Computed values

Within r²SCAN, ordered AlAs0.5Sb0.5 in P-4m2, no. 115 (uniaxial strain ε = -1.5% along [110]) is found to have a volume per atom of 25.9 A^3/atom.
Zn2InNO2 in Cmc21 was studied in GGA-PBEsol, where its volume per atom equals 13.0 A^3/atom.
InAlSeS in P3m1 was studied in HSE06+D3, where its volume per atom equals 25.9 A^3/atom.
Within MACE-MPA-0 (machine-learned potential), BaMgS2O8 in R-3 is found to have a volume per atom of 13.2 A^3/atom.
RbLi2Sb in Amm2 was studied in DFT-LDA, where its volume per atom equals 28.4 A^3/atom.
PtSi (platinum monosilicide) in Cmcm, no. 63 was studied in PET-MAD-S 1.6 (machine-learned potential), where its volume per atom equals 16.3 A^3/atom. When PtSi (Pnma) is measured, the volume is 14.79 Å³/atom (diffraction).
FrMnCl3 in P63/mmc was studied in r²SCAN (remark: not the ground state), where its volume per atom equals 29.9 A^3/atom.
AgBiSCl2 in Cmcm was studied in PET-OMAD-S (machine-learned potential), where its volume per atom equals 23.2 A^3/atom. In experiments on AgBiSCl2 (Cmcm), the volume is 24.02 Å³/atom (diffraction).